PBE gives Cu$_3$AgTi$_4$ (Amm2) a theoretical band gap of 0.00 eV. PBEsol predicts that Ga5AlAsSb5 (Pmm2) (remark: doubtful: the gap is so narrow that the bands may be crossed or inverted) has a theoretical band gap of 0.06 eV. Experiment gives AlGaO3 (alloy, R-3c) a band gap of 6.45 eV (film, XPS energy-loss onset). PBE0@PBE predicts that AlGaO$_3$ (Cm) (under uniaxial strain of +4.5% in the [100] direction, other dimensions fixed) has a theoretical band gap of 5.15 eV. Experimentally, PbS0.5Se0.5 (alloy, Fm-3m) has a band gap of 0.33 eV (300 K). r²SCAN0 gives Pb2SSe (Pmn21) a theoretical band gap of 1.67 eV. As measured, PbCsClBr2 (phase not stated) at ambient pressure has a band gap of 2.57 eV (polycrystal). TPSS gives PbCsClBr$_2$ (P4/mmm) (pressurized to 1.5 GPa) a theoretical band gap of 1.68 eV. GFN1-xTB (tight binding) gives B$_4$N$_3$P (Pmm2) a theoretical band gap of 3.29 eV. HSE06@PBE gives LiAgSb$_2$F$_{12}$ (R$\bar{3}$m) a theoretical band gap of 3.83 eV. HSE06 predicts that BaHI (barium hydride iodide) (P4/nmm) (+3.38% shear, axes [100] and [001]) has a theoretical band gap of 3.81 eV. HSE06+D4 gives AlCuSSe (R3m) (ε$_{biax}$ = -2.25% in the (11$\bar{2}$0) plane) (remark: doubtful: the step to a band edge, which was taken from another method's bands, may not hold here) a theoretical band gap of 0.98 eV. revPBE predicts that Sc$_4$Y$_3$N$_7$ (Cm) has a theoretical band gap of 0.15 eV. PBE gives MnCdSe$_2$ (R$\bar{3}$m) a theoretical band gap of 0.00 eV. HSE06@PBE predicts that HfLi$_8$O$_6$ (R$\bar{3}$) has a theoretical band gap of 7.20 eV. HSE06@PBE gives SnSi$_2$S$_6$ (C2) a theoretical band gap of 2.41 eV. WC gives Nb3MoO8 (Cmmm) (-3% biaxial strain in the (100) plane) a theoretical band gap of 0.00 eV. B3LYP gives ScAlO$_3$ (scandium aluminate) (R3c) (pressurized to 4 GPa) a theoretical band gap of 6.91 eV. PBE gives Ba$_2$TiO$_4$ (barium orthotitanate) (I4/mmm) a theoretical band gap of 1.79 eV. r²SCAN+rVV10 predicts that VS2 (R3m) has a theoretical band gap of 0.00 eV. WC predicts that a 2D sheet of GeBi$_2$Te$_4$ has a theoretical band gap of 0.93 eV. PBE0@PBE gives AlGa$_3$In$_2$P$_6$ (Cm) (under uniaxial strain of +3% in the [010] direction, other dimensions fixed) a theoretical band gap of 2.44 eV. When TiSi2 (Fddd) at ambient pressure is measured, the band gap is 0 eV (a metal, no gap). LDA predicts that C54 titanium disilicide (pressurized to 3 GPa) has a theoretical band gap of 0.00 eV. In experiments on Ga0.75Al0.25N (alloy, P63mc), the band gap is 3.95 eV (film, 106 nm, 300 K, spectroscopic ellipsometry). HSE06@PBE gives ordered Ga$_{0.75}$Al$_{0.25}$N (Cm) (ε$_{biax}$ = -1% in the (001) plane) a theoretical band gap of 3.56 eV. LAK predicts that Ba2PbTiO6 (Fm-3m) has a theoretical band gap of 1.64 eV. HSE06@PBE predicts that H2SeO4 (P212121) (-0.5% uniaxial strain along [010]) has a theoretical band gap of 5.68 eV. PBEsol gives Zr10Ge7 (P-31m) a theoretical band gap of 0.00 eV. When TiO2 (Pbcn) is measured, the optical gap is 3.18 eV (nanostructure, roughly, taken as an indirect gap, at an unstated temperature, by EELS and diffuse reflectance, on a nanocrystalline powder). PBEsol predicts that TiO$_2$ (titania) (Pbcn) (lattice parameters set to GeO$_2$ values) has a theoretical band gap of 2.68 eV. PBE predicts that SnHfSrBaO$_6$ (P4/nmm) has a theoretical band gap of 2.49 eV. vdW-DF2 predicts that GeTiO$_3$ (R$\bar{3}$) (-3% biaxial (0001) strain at constant perpendicular cell length) has a theoretical band gap of 1.69 eV. vdW-DF-C09 gives Ga$_2$Li$_3$ (R$\bar{3}$m) a theoretical band gap of 0.00 eV. r²SCAN predicts that PtCu$_2$Ag (F$\bar{4}$3m) (pressurized to 6 GPa) has a theoretical band gap of 0.00 eV. PBE gives ordered Ga$_{0.5}$Al$_{0.5}$Sb (P$\bar{4}$m2) a theoretical band gap of 0.35 eV. GFN1-xTB (tight binding) gives GeSi3 (P3m1) (-1.2% biaxial strain in the (0001) plane) a theoretical band gap of 0.41 eV. HSE06 predicts that Sc$_3$BSn (Pm$\bar{3}$m) has a theoretical band gap of 0.00 eV.